Computed values

Q: What does rev-vdW-DF2 give for YTeBr (Pmmn)?
A: The theoretical density is 4.76 g/cm³ and the energy above the convex hull of competing phases is 18 meV per atom.

Q: What does r2SCAN+rVV10 give for Pd₄InSb₃ (Imm2, orthorhombic)?
A: The mean atomic volume is 20.1 Å3/atom.

Q: What does r2SCAN+D4 give for HfZrTe₂O₈ (Pnc2, orthorhombic)?
A: The magnetic moment is 0.00 Bohr magnetons per atom.

Q: What does DFT-r2SCAN give for a Hᵢ center in Pd₅Ga₃ (Pbam, orthorhombic)?
A: The binding energy of a single interstitial H atom is -0.75 eV, the effective volume of one added hydrogen atom is 3.8 Å^3 and the total magnetic moment of the cell with one extra H atom relative to the pristine cell is 0.00 μB.

Q: What does G0W0 from r2SCAN give for AlAsO4 (Cmmm)?
A: The min. Eg^dir (G0W0, r2SCAN start) is 4.51 eV and the offset of the smallest direct gap above the band gap in G0W0 starting from r2SCAN is 0.00 eV.

Task: estimate the DFT-r2SCAN result for GaAcO₃ (Pm3̄m, cubic).
Answer: computed min. direct gap 4.02 eV

Q: What does DFT-r2SCAN give for PrRhGe (P4/nmm)?
A: The formation enthalpy is -0.92 eV per atom.

Task: estimate the DFT-r2SCAN result for LaErAl4 (P-3m1) (remark: 4f moments left out).
Answer: magnetic moment 0.00 Bohr magnetons per atom

Q: What does r2SCAN+rVV10 give for Th2COF2 (P2/m)?
A: The magnetic moment is 0.00 Bohr magnetons per atom.

Task: estimate the DFT-r2SCAN result for TlInF₆ (R3̄, rhombohedral).
Answer: electron density-of-states effective mass 0.54 m_e, m*e along the lightest axis 0.51 m_e, heaviest principal electron mass 0.57 m_e, vertical energy gap from the conduction band edge to the next band up 5.00 eV, m*_DOS,h 14.67 m_e and effective hole mass mh* along the direction of smallest mass 4.18 m_e

Task: estimate the DFT-r2SCAN result for Ca3BN3 (P63/m).
Answer: mean atomic volume 14.1 Å3/atom
Experimentally, Ca3BN3 (P4/mmm) has a volume of 14.78 Å³/atom (diffraction).

Task: estimate the r2SCAN+rVV10 result for Ca₂P₂Se₆ (P2₁/c, monoclinic).
Answer: mean atomic volume 24.7 Å3/atom
Measurements on it find a volume of 24.90 Å³/atom (diffraction).